PdNb3 in No. 223 was studied in HSE06, where its lowest zone-centre optic mode frequency (negative when imaginary) equals 61.84 cm^-1.

Within PET-OMAD-S (machine-learned potential), Zr5NbC5 in C2/m is found to have a lowest zone-centre optic mode frequency (negative when imaginary) of 157.9 cm^-1.

Ni3AgSb2Bi in No. 8 was studied in PET-MAD-S 1.6 (machine-learned potential), where its atomic volume equals 18.3 Å³/atom.

Within HSE12s, Ag2ZnSiS2Te2 in C2 is found to have a lowest photon energy hν with α ≥ 10 μm⁻¹ of 2.895 eV, an optical reflectance for 589 nm light of 24.45 %, a 589 nm refractive index of 2.954, an extinction coefficient k at 589 nm of 0.088, a 193 nm refractive index of 2.258 and an extinction coefficient k at 193 nm of 1.900.

ordered SrSe0.5Te0.5 in No. 129 was studied in r²SCAN, where its mass density equals 3.968 g/cm^3, its mean nearest-neighbour distance equals 3.015 angstrom, its length of lattice vector a equals 5.413 angstrom, its unit-cell edge length c equals 10.90 angstrom and its ⟨dNN⟩ (Se site, 5-fold coordination) equals 2.939 angstrom.

InBr in No. 63 (ε_biax = -3% in the (010) plane) was studied in HSEsol, where its theoretical energy gap equals 0.72 eV. In experiments on unstrained InBr (Cmcm), the band gap is 2.13 eV (single crystal, 2 K, wavelength-modulated absorption).

PbGeSeO6 in P312 (on the lattice of PbGeTeO6) was studied in r²SCAN, where its mean nearest-neighbour distance equals 1.939 angstrom and its ⟨dNN⟩ (Se site, 6-fold coordination) equals 1.844 angstrom.

rock-salt LaSb in No. 225 was studied in PET-OMat-S (machine-learned potential), where its enthalpy of formation equals -1.27 eV atom⁻¹. In the lab, it shows a formation enthalpy of -261.1 kJ/mol, or -1.353 eV/atom (300 K, direct-reaction isoperibol calorimetry).

C10H8N6 in P21/c (+3.38% shear strain between [100] and [010]) was studied in SCAN0, where its theoretical energy gap equals 4.84 eV.

TiScNa2O4 in No. 10 (+2.4% equibiaxial strain in (001), other strain components zero) was studied in r²SCAN, where its largest local magnetic moment (spin contribution) equals 0.844 Bohr magnetons, its E(ε) − E(0) equals 0.063 meV per atom and its mean in-plane stress (negative in compression) equals 5.687 GPa.

Within r²SCAN, Ti3La4O12 in No. 148 (at p = 12 GPa) is found to have an atomic volume of 11.6 Å³/atom. When Ti3La4O12 (R-3) at ambient pressure is measured, the volume is 12.33 Å³/atom (diffraction).

Within PET-OMat-S (machine-learned potential), AlGa4B3Sb8 in No. 25 is found to have a B0 of 58 GPa.

Within TPSS, Y2CaO4 in No. 227 is found to have a theoretical energy gap of 4.42 eV.

Within r²SCAN, Ga6ZrMg in No. 8 is found to have an atomic volume of 17.2 Å³/atom.

Ni4AgSn in C2/m was studied in SevenNet-0 (machine-learned potential) (remark: without LO-TO splitting), where its highest optical phonon frequency at Γ equals 221 cm^-1.

RuZrSi in No. 62 was studied in r²SCAN, where its atomic volume equals 16.1 Å³/atom. Experimentally, RuZrSi (P-62m) has a volume of 15.78 Å³/atom (diffraction).

ZrKCl3 in No. 194 was studied in SCAN, where its theoretical energy gap equals 0.00 eV.

Within MACE-MPA-0 (machine-learned potential), RhCoTi4 in No. 123 is found to have a lowest zone-centre optic mode frequency (negative when imaginary) of 94.45 cm^-1.

Within r²SCAN, Sr2BiAsO2Te3 in Cm is found to have an enthalpy of formation of -1.49 eV atom⁻¹.

Mg2Hg5Te7 in No. 166 was studied in BEEF-vdW (remark: doubtful: it includes the strain energy of another functional's geometry), where its enthalpy of formation equals -0.13 eV atom⁻¹.

Within HSE06, MgZnSSe in P2/m (remark: doubtful) is found to have a theoretical energy gap of 0.37 eV.

Within HSE06, MnH2 in No. 139 (at p = 10 GPa) (remark: not the ground state) is found to have an average DOS within approximately ±0.4 eV of the Fermi level of 0.200 states/eV per atom and a largest local magnetic moment (spin contribution) of 2.522 Bohr magnetons.

Within GW (G0W0 from HSE06), SiH8 in No. 119 (at p = 1 GPa) is found to have a theoretical energy gap of 11.04 eV.

Within PBEsol+SOC, Cd3V in No. 221 (under uniaxial strain of -1.5% in the [110] direction, other dimensions fixed) (remark: not the ground state; doubtful: the run may have ended in a false, metastable or unconverged electronic or spin state) is found to have a magnetization M of 0.32 μB per atom.

Within DD-r2SCANH, MoYN3 in No. 40 is found to have a theoretical energy gap of 2.03 eV.

HoAgRb2F6 in No. 123 was studied in PBEsol, where its atomic volume equals 18.9 Å³/atom.

Within HSE12s, AlIrTiCa in No. 216 is found to have a theoretical energy gap of 1.24 eV.

Within PET-OMat-S (machine-learned potential), SnK2BrI3 in No. 107 (remark: without LO-TO splitting) is found to have a highest optical phonon frequency at Γ of 125 cm^-1.

Within LDA (VWN), RbCrSe2 in R-3m is found to have a magnetization M of 0.75 μB per atom.

Within LDA, Y2AuMg in Fm-3m is found to have an average DOS within approximately ±0.2 eV of the Fermi level of 0.894 states/eV per atom and an average band velocity magnitude at EF of 3.207 10⁵ m/s.

LiRbH2Br2Cl2 in No. 5 was studied in r²SCAN, where its atomic volume equals 25.5 Å³/atom.

Within r²SCAN, GaAu2 in No. 194 is found to have an average DOS within approximately ±0.2 eV of the Fermi level of 0.302 states/eV per atom.